Within DFT-HSE06, Na5CuN2 [I4/mmm] (at 6 GPa) (remark: doubtful) is found to have a calculated smallest valence-to-conduction band gap at the same k-point of 0.920 eV.
Nb2Te9 [C2/c] was studied in HSE06+D3, where its calculated smallest valence-to-conduction band gap at the same k-point equals 1.066 eV.
Within DFT-r2SCAN, GeC [R3m] is found to have a calculated smallest valence-to-conduction band gap at the same k-point of 3.498 eV.
C14H10In2Cl4O4 [P-1] was studied in HSE06+D3(BJ), where its calculated smallest valence-to-conduction band gap at the same k-point equals 4.367 eV.
In experiments on CaO (phase not stated), the smallest direct gap is 6.93 eV (85 K, from exciton states). Within r2SCAN50, B2 CaO is found to have a calculated smallest valence-to-conduction band gap at the same k-point of 8.397 eV.
Within DFT-HSE06, CsRbCaFeH6 [P3m1] is found to have a calculated smallest valence-to-conduction band gap at the same k-point of 2.267 eV, a G_VRH of 10.85 GPa, a Hill Young's modulus E_H of 26.79 GPa, a stiffness matrix element C11 of 28.25 GPa, a stiffness matrix element C12 of 9.55 GPa and a stiffness matrix element C13 of 1.42 GPa.
K2TiBr6 [I4/m] was studied in DFT-PBEsol, where its calculated smallest valence-to-conduction band gap at the same k-point equals 1.540 eV.
Cs4Ca4AsPSb2 [Aem2] was studied in PBE0, where its calculated smallest valence-to-conduction band gap at the same k-point equals 3.009 eV.
Li5PSe [P4/mmm] was studied in PBEsol+D3(BJ), where its calculated smallest valence-to-conduction band gap at the same k-point equals 2.066 eV.
SeO2 [Pmc21] (at 2 GPa) was studied in HSE06+D3, where its calculated smallest valence-to-conduction band gap at the same k-point equals 5.594 eV.
When LiGaO2 (Pna21) is measured, the band gap is 5.6 eV (powder, optical band gap). LiGaO2 [R-3m] was studied in DD-r2SCANH, where its calculated smallest valence-to-conduction band gap at the same k-point equals 5.905 eV.
Within r2SCAN0, ordered Ge0.4Si0.6 [Imma] is found to have a calculated smallest valence-to-conduction band gap at the same k-point of 1.754 eV.